First-principles data

When orthorhombic AgCu3Ni2Sn2 (Amm2, #38) (+1.5% biaxial strain in the (010) plane) is calculated with DFT (PBE), the longest distance from Sn to its first shell of neighbours is 2.898 Å and the strain normal to the (010) plane is -1.625 %.

When GaS (R-3m) is calculated with DFT (LDA) (remark: doubtful: it includes the strain energy of another functional's geometry), the energy relative to the P63/mmc structure is 6.44 meV/atom.

We ran DFT (r2SCAN) on trigonal GaInAsSb (P3m1, #156) (+1.5% biaxial strain in the (0001) plane, other dimensions held) and found that its energy relative to the unstrained cell is 5.108 meV/atom and its mean in-plane stress, positive in tension is 1.836 GPa.

When MnRu2Si (Fm-3m) (on the lattice of MnFe2Si) is calculated with DFT (PBEsol), the density of states within about 0.2 eV of the Fermi level is 0.517 states/eV per atom, the mean Fermi velocity is 3.633 10⁵ m/s, the spin polarisation near the Fermi level is 75.79 % and the largest spin moment on one atom is 2.495 μB.

We ran PET-OMAD-S (machine-learned potential) on wurtzite cadmium selenide (P63mc, #186) (-1.2% biaxial strain in the (0001) plane) and found that its volume is 27.8 Å³/atom. In experiments on unstrained CdSe (P63mc), the volume is 28.05 Å³/atom (diffraction).

We ran DFT (r2SCAN) on monoclinic ZrTiWSi6 (P2, #3) (-0.75% biaxial strain in the (001) plane) and found that its longest distance from W to its first shell of neighbours is 2.780 Å and its strain normal to the (001) plane is 0.314 %.

When monoclinic Pt3PdGeSi3 (Pm, #6) (+1.6% biaxial strain in the (001) plane, other dimensions held) is calculated with RPBE, the density of states within about 0.2 eV of the Fermi level is 0.266 states/eV per atom.

We ran LDA+U on rhombohedral Bi2FeAlO6 (R-3, #148) (+2% biaxial strain in the (0001) plane, other dimensions held) and found that its electron effective mass is 0.89 m_e.

When GeSi3O8 (P3) (-1.2% biaxial strain in the (0001) plane) is calculated with DFT (PBEsol), the lattice constant a is 5.022 Å, the lattice constant c is 8.779 Å, the density is 2.467 g/cm³, the mean distance to the nearest neighbour is 1.626 Å, the shortest distance from Ge to its first shell of neighbours is 1.719 Å and the longest distance from Ge to its first shell of neighbours is 1.737 Å.

When trigonal WMoS2Se2 (P3m1, #156) (at 0.5 GPa) is calculated with GLLB-SC, the hole mass (harmonic mean over directions) is 0.810 m_e.

We ran PBE+D3(BJ) on monoclinic SnGe3Si2N8 (Pm, #6) (+0.8% uniaxial strain along [100]) (remark: doubtful) and found that its hole mass (harmonic mean over directions) is 1.658 m_e.

When monoclinic HfPtNi2Si4 (Pm, #6) is calculated with SevenNet-l3i5 (machine-learned potential) (remark: doubtful: it relaxed to a cell whose proportions differ from the given one's by over 8%), the shear modulus (Hill average) is 36.21 GPa and the Young's modulus (Hill average) is 100.8 GPa.

We ran DFT (LDA) on tetragonal Y2VPO8 (I-4m2, #119) (-3% biaxial strain in the (001) plane) and found that its energy relative to the unstrained cell is 20.88 meV/atom and its mean in-plane stress, positive in tension is -9.731 GPa.

When monoclinic InGaTe2 (C2/m, #12) is calculated with DFT (PBE) (remark: doubtful: it relaxed to a cell whose proportions differ from the given one's by over 8%), the calculated band gap is 0.00 eV.

We ran RPBE on rhombohedral NaLiNb2O6 (R3, #146) and found that its electron effective mass is 1.44 m_e.

When trigonal Mn2PBr (P3m1, #156) is calculated with rVV10, the density of states at the Fermi level is 0.499 states/eV per atom, the mean Fermi velocity is 1.855 10⁵ m/s, the spin polarisation near the Fermi level is -35.27 % and the largest spin moment on one atom is 3.381 μB.

We ran SevenNet-0 (machine-learned potential) on TaMoCo6 (P4/mmm) and found that its shear modulus (Hill average) is 66.42 GPa, its Young's modulus (Hill average) is 182.5 GPa, its elastic constant C11 is 310.6 GPa, its elastic constant C12 is 222.1 GPa, its elastic constant C13 is 206.7 GPa and its elastic constant C33 is 285.8 GPa.

When rhombohedral Sb2SeTe2 (R3m, #160) (+1% uniaxial strain along [11-20]) is calculated with r²SCAN+D3(BJ), the volume is 30.7 Å³/atom. In experiments on unstrained Sb2SeTe2 (R-3m), the volume is 30.32 Å³/atom (302 K, diffraction).

When orthorhombic Mg2Cd2SeTe3 (Pmmm, #47) is calculated with DFT (r2SCAN), the density is 5.857 g/cm³, the mean distance to the nearest neighbour is 2.905 Å, the lattice constant a is 4.162 Å, the lattice constant b is 5.955 Å, the lattice constant c is 8.409 Å and the mean distance from the Mg site to its 6 nearest neighbours is 2.968 Å.

We ran DFT (PBEsol) on orthorhombic Cu4Mn4PAs3 (Amm2, #38) (+2% biaxial strain in the (001) plane) (remark: not the ground state) and found that its density of states within about 0.4 eV of the Fermi level is 0.640 states/eV per atom, its spin polarisation near the Fermi level is -14.94 %, its largest spin moment on one atom is 3.004 μB and its energy relative to the unstrained cell is 2.826 meV/atom.

We ran DFT (PBE) on a 2D form of Pb2SSe and found that its electron affinity is 2.87 eV.

We ran PET-OMAD-S+D3(BJ) (machine-learned potential) on orthorhombic antimony sulfobromide (SbSBr) (Pnma, #62) (+2% biaxial strain in the (010) plane, other dimensions held) and found that its energy relative to the unstrained cell is 3.835 meV/atom and its mean in-plane stress, positive in tension is 1.181 GPa.

When TiSnS4 (P-3m1) is calculated with HSEsol, the calculated band gap is 1.02 eV.

When orthorhombic titanium monosilicide (TiSi) (Cmmm, #65) (-0.5% biaxial strain in the (010) plane) is calculated with DFT (PBE), the lowest optical phonon at the zone centre (negative if imaginary) is 113.7 cm⁻¹.

We ran DFT (PBEsol) on Ir2Se3 (Pbcn) (-1.5% biaxial strain in the (001) plane) and found that its calculated band gap is 0.24 eV.

When wurtzite indium(III) phosphide is calculated with DFT (PBEsol), the electron effective mass is 0.05 m_e. In the lab, InP (P63mc) shows an electron mass of 0.078 m_e (nanostructure, along c, magneto-photoluminescence up to 29 T).

We ran vdW-DF-cx on trigonal Sn4PtSe10 (P-3m1, #164) (+3% uniaxial strain along [11-20]) and found that its density of states within about 0.4 eV of the Fermi level is 0.118 states/eV per atom.

We ran PBE0@PBE on monoclinic LN (LiNbO3) (Cc, #9) (at 12 GPa) and found that its calculated smallest direct gap is 6.401 eV. As measured, LiNbO3 (R3c) at ambient pressure has a smallest direct gap of 4.0 eV (single crystal, 298 K, direct transition).

When Li2TaNbO6 (P4/mmm) is calculated with DFT (PBEsol), the calculated band gap is 1.57 eV.

We ran PBE+D3(BJ) on W3ReSSe7 (P3m1) and found that its density is 9.488 g/cm³, its mean distance to the nearest neighbour is 2.511 Å, its lattice constant a is 3.247 Å, its lattice constant c is 25.36 Å and its mean distance from the Re site to its 6 nearest neighbours is 2.529 Å.

When a 2D form of BiSbSTe2 (-1% biaxial strain in its plane) is calculated with PBE+SOC, the ionization potential is 5.03 eV.

When tetragonal Li2MnCoP2 (P-4m2, #115) (+0.5% biaxial strain in the (001) plane) is calculated with DFT (PBE), the density of states within about 0.2 eV of the Fermi level is 0.536 states/eV per atom, the energy relative to the unstrained cell is 0.390 meV/atom and the mean in-plane stress, positive in tension is 0.905 GPa.